TaNb2Ru9 (P4/mmm, tetragonal) by DFT-PBE => DOS within ~0.4 eV of EF 1.142 states/eV per atom
BiSbI6 (R3, rhombohedral), isolated sheet, layer count 1 by r2SCAN+D3(BJ) => IP 6.41 eV
InAlS2O (C2, monoclinic) by DFT-PBEsol => average bond length from O to its 2 closest atoms 1.976 angstrom, average bond length from S to its 2 closest atoms 2.377 angstrom
SiO2 (I-4m2, tetragonal), Bi_Si defect (site 2 of 2), with 20% bismuth by DFT-PBE => net magnetic moment of the simulation cell (spin only) 1 Bohr magnetons, maximum local spin moment 0.189 Bohr magnetons
Ca3SiO (Imma, orthorhombic), N_O defect, with 12.5% nitrogen by DFT-PBEsol => a-axis lattice constant 6.593 angstrom, cell length b 9.327 angstrom, c-axis lattice parameter 6.600 angstrom, average nearest-neighbor distance at the 6-coordinate dopant site 2.310 angstrom, volumetric strain based on volume per atom 0.553 %
Si3GeSn2 (Imm2, orthorhombic), (100) facet, H-terminated 8.2 Å slab by DFT-PBE => electron affinity (EA) 3.43 eV
InGaAlAs3 (P3m1), (11-20) surface, 4.1 Å film by DFT-PBE => IP 5.23 eV
ordered Hf0.5Zr0.5O2 (Cmmm, orthorhombic), (100) facet, slab thickness = 10.2 Å by AM05 => electron affinity (EA) 4.27 eV
rutile GeO2, V_Ge⁰ defect, 48-atom host supercell by DFT-PBE => net magnetic moment of the simulation cell (spin only) 3.926 Bohr magnetons, maximum local spin moment 0.414 Bohr magnetons
ZrTiO4 (C2/m) by hybrid DFT (HSE06) => calculated Eg (direct) 5.109 eV [observed: ZrTiO4 (alloy, Pbcn): band gap 3.65 eV (diffuse reflectance at room temperature)]
GeSi3C3Sn (P3m1), Al substituting for Ge, 1 in 4 by DFT-PBEsol => a-axis lattice constant 3.333 angstrom, c-axis lattice parameter 11.53 angstrom, average nearest-neighbor distance at the 3-coordinate dopant site 2.311 angstrom, volumetric strain based on volume per atom -0.380 %
GaS (R-3m), sheet, 1 layer by r2SCAN+D3(BJ) => electron affinity (EA) 3.47 eV
Ta2Se (P4/nmm) by r2SCAN+D3(BJ) => a-axis lattice constant 3.367 angstrom, c-axis lattice parameter 9.913 angstrom [observed: a = 3.375, c = 9.832 Å (diffraction)]
ordered Hf0.5Ti0.5S2 (Cmmm, orthorhombic), Zr_Hf defect, 1 out of 4 by vdW-DF-cx (remark: doubtful: it includes the strain energy of another functional's geometry) => ΔE_sub 0.03 eV
In3Al3Sb2P2As2 (Cm, monoclinic) by DFT-PBE => hole eff. mass (directional harmonic avg.) 0.124 m_e
Ti6SeS5 (P-6m2, hexagonal), V_S⁰ defect (site 1 of 3), 36-atom supercell, referenced to the pure elements by PET-OMat-S (machine-learned potential) => E_f 3.87 eV
PbZnS2 (R3m, rhombohedral), (11-20) facet, slab thickness = 7.8 Å by DFT (r2SCAN) => IP 5.32 eV
Hf3SSe5 (Cm), neutral Se vacancy (site 2 of 5), 27-atom cell, from the pure elements by r2SCAN+D3(BJ) => E_f 4.05 eV
cubic perovskite RbCdF3, Cd_i⁰ defect, 40-atom supercell, referenced to the pure elements by PET-OMat-S (machine-learned potential) => E_f 2.81 eV
Cs2SiF6 (Fm-3m, cubic) by DFT-PBEsol => calculated Eg 7.21 eV
CdSnO3 (C2/m, monoclinic), Sn_Cd⁰ defect, 30-atom supercell, referenced to the pure elements by SevenNet-l3i5+D3(BJ) (machine-learned potential) => E_f -0.17 eV
ordered Sc0.5In0.5N (R-3m, rhombohedral), (10-10) facet, slab thickness = 4.7 Å by SCAN => work function Φ 4.57 eV
rhombohedral GeSb2Te4, (10-11) facet, slab thickness = 7.5 Å by DFT-PBE => specific surface energy 0.21 J m-2
ordered In0.5Ga0.5Se (R3m, rhombohedral), isolated sheet, 2L by PBE+D3(BJ) (remark: doubtful) => IP 5.74 eV